Calculations on NbFe2Co4Al (space group P4/mmm) with r2SCAN meta-GGA yield a highest magnetic moment on any atom of 3.19 Bohr magnetons, a J<sub>s</sub> of 1.37 T, an abs((N_↑ − N_↓)/(N_↑ + N_↓)) at E<sub>F</sub> of 48 % and a FM stabilisation energy against the most favourable competing order of 215.2 meV per magnetic atom.

With r2SCAN+U, we obtain for rhombohedral NiTiF<sub>6</sub> (space group R-3, rhombohedral) a theoretical specific capacity for lithium insertion of 118 mAh/g and an average voltage V<sub>ave</sub> on Li uptake of 2.63 V.

Calculations on cubic PdIn (space group Pm-3m, cubic) with the RPA on formation and cohesion (on PBEsol's orbitals) (remark: from fcc In) yield a RPA formation energy of -0.59 eV/atom. As measured, PdIn (Pm-3m) has a formation enthalpy of -122.8 kJ/mol (powder, 320 K, liquid-tin solution calorimetry).

With r2SCAN+rVV10, we obtain for Sc2Cl3 (space group C2/m) a net magnetic moment μ of 0.0 μB per atom.

Calculations on AlB2-type BaGa<sub>2</sub> with r2SCAN meta-GGA yield a theoretical electronic band gap of 0.0 eV.

With HSE06 hybrid DFT, we obtain for tetragonal AgGaTe<sub>2</sub> (space group I-42d, tetragonal) a theoretical minimum direct band gap of 1.18 eV. In experiments on AgGaTe2 (I-42d), the band gap is 1.32 eV (chalcopyrite, 298 K, direct).

With r2SCAN meta-GGA, we obtain for CrO2 (space group Pbcn) a cell volume per atom of 9 Å³ per atom. When CrO2 (P42/mnm) is measured, the volume is 9.50 Å³/atom (diffraction).

With r2SCAN meta-GGA, we obtain for orthorhombic LiAuS (space group Fddd, orthorhombic) a cell volume per atom of 19 Å³ per atom. In experiments on LiAuS (Fddd), the volume is 18.69 Å³/atom (153 K, diffraction).

With r2SCAN meta-GGA, we obtain for orthorhombic Cr<sub>3</sub>OsO<sub>8</sub> (space group Pmmm, orthorhombic) a ρ of 6.64 g/cm3, a cohesive energy E<sub>c</sub> of 5.35 eV/atom and a DOS(E<sub>F</sub>) of 0.38 per eV per atom.

With r2SCAN meta-GGA, we obtain for monoclinic KLiFeS<sub>2</sub> (space group Cm, monoclinic) a formation enthalpy of -1.2 eV/atom.

With r2SCAN+U, we obtain for orthorhombic Rb<sub>2</sub>FeO<sub>3</sub> (space group Cmcm, orthorhombic) a ρ of 4.50 g/cm3.

With PBE0, we obtain for rhombohedral CoScF<sub>6</sub> (space group R-3, rhombohedral) a highest magnetic moment on any atom of 3.23 Bohr magnetons and a J<sub>s</sub> of 0.00 T.